Calculated properties

| Formula | Symmetry | Method | Volume [Å³/atom] | experiment |
|---|---|---|---|---|
| CdO | P42/mnm | PET-OMAD-S (machine-learned potential) | 16.8 | CdO (Fm-3m): volume = 12.94 Å³/atom (diffraction) |
| LaPtSi | I4₁md, tetragonal | SevenNet-0 (machine-learned potential) | 22.4 | - |